First-principles data

When tetragonal TiTa₂Nb₅ in I4/mmm, No. 139 (lattice parameters set to TiTa₂W₅ values) is calculated with DFT-HSE06, the computed bandgap is 0.00 eV. We ran SCAN on tetragonal Hf₃NbC₂N₂ in P4mm, No. 99 and found that its computed bandgap is 0.00 eV. When rhombohedral WRu₃Si₄ in R3, No. 146 (lattice parameters set to WRu₃Ge₄ values) is calculated with r2SCAN+D3(BJ), the computed bandgap is 0.00 eV. We ran DFT-HSE06 on cubic MgHfPt₂ in Fm-3m, No. 225 and found that its computed bandgap is 0.00 eV. We ran DFT (LDA) on SnPbSi2CGe3 in Cm and found that its computed bandgap is 0.00 eV. We ran DFT-PBEsol on LaY3Sc4Sb4 in I4mm and found that its computed bandgap is 0.00 eV. We ran DFT-HSE06 on monoclinic Cs₂KInBr₄ in P2/m, No. 10 (pressure: 4.5 GPa) and found that its computed bandgap is 3.53 eV. When NaCuSe in Cmcm (at 4 GPa) is calculated with DD-PBE0, the computed bandgap is 2.43 eV. We ran DFT-HSE06 on monoclinic KBO₂ (potassium metaborate) in C2/m, No. 12 and found that its computed bandgap is 6.88 eV. When rhombohedral ordered Cu₃Te₁.₅Se₀.₅ in R3, No. 146 is calculated with DFT-r2SCAN, the computed bandgap is 0.00 eV. When tetragonal KHI₂ in I4/mcm, No. 140 is calculated with r2SCAN+D3(BJ), the computed bandgap is 4.15 eV. When Rb2KTlI4 in P2/m (+2.4% uniaxial strain along [100], other dimensions held) is calculated with DFT-HSE06, the computed bandgap is 4.29 eV. We ran r2SCANh on tetragonal LaLuCu₂O₂Se₂ in P4mm, No. 99 (+1% (100) biaxial strain) and found that its computed bandgap is 2.06 eV. When tetragonal Au₂CuAgIn₈ in I4/mmm, No. 139 is calculated with DFT-PBEsol, the computed bandgap is 0.00 eV. When double perovskite Ba₂MgMoO₆ is calculated with r2SCAN+D3(BJ), the computed bandgap is 2.51 eV. Measurements on it find a band gap of 2.7 eV (powder, diffuse reflectance). When tetragonal LaTi₂Si₂N in I4/mmm, No. 139 (lattice parameters set to LaRu₂Si₂N values) is calculated with DFT-HSE06, the computed bandgap is 0.00 eV. When cubic YSeCl in F-43m, No. 216 (lattice parameters set to LaSeCl values) is calculated with evGW@r2SCAN, the computed bandgap is 4.48 eV. We ran DFT-HSE06 on LaAuSn in P63/mmc and found that its computed bandgap is 0.00 eV. We ran LDA (VWN) on trigonal Cd₂HgSTe₂ in P3m1, No. 156 and found that its computed bandgap is 0.00 eV. We ran DFT-HSE06 on Y2HfTi3Ir4 in C222 (+1.6% uniaxial strain along [100]) and found that its computed bandgap is 0.00 eV. When rhombohedral Sc₂YAl₂N₅ in R3m, No. 160 (+3% (0001) biaxial strain) is calculated with DFT-HSE06, the computed bandgap is 1.25 eV. When ScInN2 in R-3m (at 5 GPa) is calculated with DSH, the computed bandgap is 3.39 eV. When monoclinic RuAsTe in P2₁/c, No. 14 is calculated with r2SCAN+D3(BJ)+SOC, the computed bandgap is 1.07 eV. When tetragonal ZrMoRu in I4mm, No. 107 (lattice parameters set to ZrTaRu values) is calculated with DFT-PBEsol, the computed bandgap is 0.00 eV. We ran HISS on tetragonal LuFe₂Si₂ in I4/mmm, No. 139 and found that its computed bandgap is 0.00 eV. We ran DFT-r2SCAN on LiAlS2 in I-42d and found that its computed bandgap is 4.03 eV. We ran r2SCAN+rVV10 on cubic Ag₃NbS₄ in I-43m, No. 217 and found that its computed bandgap is 1.34 eV. We ran DFT-HSE06 on tetragonal Fr₂RhF₅ in P4/mmm, No. 123 and found that its computed bandgap is 2.48 eV. When ScAl2F9 in P-3m1 is calculated with DFT-HSE06, the computed bandgap is 9.35 eV. When tetragonal Mg₂Er in I4₁/amd, No. 141 is calculated with DFT-HSE06, the computed bandgap is 0.00 eV. When tetragonal Al₄CN₂O in I-42m, No. 121 (pressure: 12 GPa) is calculated with DFT-HSE06, the computed bandgap is 3.05 eV. We ran evGW0@r2SCAN on CuIn2PSe2 in I-4m2 (at 8 GPa) and found that its computed bandgap is 0.56 eV.